DFT results

Task: estimate the MS1 result for ordered InAs₀.₅Sb₀.₅ [#216].
Answer: calculated Eg 0.0 eV
Experiment gives InAs0.5Sb0.5 (alloy, zinc blende, F-43m) a band gap of 0.11 eV (film, 5 K, magneto-infrared transmission).

Task: estimate the r2SCAN50 result for PtZr₃S₆Se₂ [#166] (-0.8% uniaxial deformation along [0001]).
Answer: calculated Eg 3.2 eV

Q: What does r2SCAN give for WPtNi₂Al₄ [#160]?
A: The calculated Eg is 0.0 eV.

Q: What does MN12-SX give for RbTlLi₂Cd₂Te₄ [#21]?
A: The calculated Eg is 2.2 eV.

Q: What does DD-r2SCANH give for Ca₃V₂O₈ [#12]?
A: The calculated Eg is 6.1 eV.
When Ca3V2O8 (R3c) is measured, the optical gap is 3.5 eV (fundamental absorption boundary, optical absorption).

Q: What does revPBE0 give for C₃H₅AuClN [#11] (at 8 GPa)?
A: The calculated Eg is 4.4 eV.

Q: What does HSE06 give for Sn₂TiPbO₆ [#99]?
A: The calculated Eg is 1.6 eV.

Task: estimate the HSE06 result for CrCoPt2 [P4/mmm] (+4.5% biaxial strain in the (001) plane, other dimensions held).
Answer: calculated Eg 0.0 eV

Task: estimate the r2SCAN+D3(BJ) result for AsSeF [#4].
Answer: calculated Eg 2.0 eV

Task: estimate the HSE06 result for Ti₆Al₂PN [#12].
Answer: calculated Eg 0.0 eV

Task: estimate the LDA result for ordered Mg₀.₂₅Zn₀.₇₅O [#6] (+1.5% uniaxial deformation along [001]).
Answer: calculated Eg 1.2 eV
Measurements on Mg0.25Zn0.75O (alloy, P63mc) find a band gap of 3.83 eV (film, optical absorption).

Q: What does HSE06 give for Ca2Co2N3 [C2/m]?
A: The calculated Eg is 0.0 eV.

Task: estimate the HISS result for Ba₆NiAu [#163] (sheared by +0.75% between the [11̄00] and [0001] axes).
Answer: calculated Eg 0.0 eV

Q: What does HSE12 give for NbCuCo [P63/mmc]?
A: The calculated Eg is 0.0 eV.

Q: What does HSE06+D3(BJ) give for TiZr2S5Se [Cm] (-0.75% biaxial strain in the (001) plane)?
A: The calculated Eg is 1.1 eV.

Task: estimate the HSE06 result for URh2Pb2 [I4/mmm].
Answer: calculated Eg 0.0 eV

Task: estimate the r2SCAN result for ZnAlAsSe [R3m].
Answer: calculated Eg 2.0 eV

Q: What does HSE06 give for Pt₂NiAl₃ [#115] (at 16 GPa)?
A: The calculated Eg is 0.0 eV.

Q: What does HSE06+D3(BJ) give for CuC₂N₃ [#63] (sheared by +1.2% between the [001] and [100] axes)?
A: The calculated Eg is 3.4 eV.

Task: estimate the HISS result for PdAuSn₆ [#148] (in the NiAuSn₆ lattice).
Answer: calculated Eg 0.0 eV

Task: estimate the HSE12s result for C₁₇H₁₀N₅O₈Se₄ [#2] (in the C₁₇H₁₀N₅O₈S₄ lattice).
Answer: calculated Eg 1.0 eV

Q: What does LDA give for MnAl6Si2 [P-62m]?
A: The calculated Eg is 0.0 eV.

Q: What does TASK give for CdGeP₂ chalcopyrite ((001)-plane biaxial strain: +3%)?
A: The calculated Eg is 1.6 eV.
In experiments on unstrained CdGeP2 (I-42d), the band gap is 1.8 eV (77 K, direct, E parallel c, photoluminescence).

Q: What does PBEsol+DMFT give for Pd₃NiSn₂Sb₆ [#148]?
A: The calculated Eg is 0.0 eV.

Q: What does AM05 give for Hf₂Zr₂RuRh₃ [#6] (Amm2-ordered, unlike-pair fraction 20%)?
A: The calculated Eg is 0.0 eV.

Q: What does PBE0 give for Au₃AsS₄ [#31] (remark: doubtful)?
A: The calculated Eg is 1.0 eV.

Task: estimate the PBEsol result for Sc3In3SnSe8 [R-3m] (at 2 GPa).
Answer: calculated Eg 0.0 eV

Task: estimate the HSE03 result for PdPtSi2 [P4mm] (-1% uniaxial strain along [100]).
Answer: calculated Eg 0.0 eV

Task: estimate the vdW-DF-C09 result for Pb₇S₃SeTe₃ [#160] ((101̄0)-plane biaxial strain: -3%) (remark: doubtful: the gap is so narrow that the bands may be crossed or inverted).
Answer: calculated Eg 0.0 eV

Task: estimate the LDA (VWN) result for Kr [P63/mmc].
Answer: calculated Eg 6.8 eV
In the lab, Kr (Fm-3m) shows a band gap of 11.6 eV (exciton series limit in absorption and reflection).

Q: What does PBEsol give for orthorhombic Ta₃N₅ (-3% uniaxial deformation along [001])?
A: The calculated Eg is 1.1 eV.

Task: estimate the r2SCAN result for La₃BiSe₂ [#164] ((0001)-plane biaxial strain: +1.5%).
Answer: calculated Eg 0.0 eV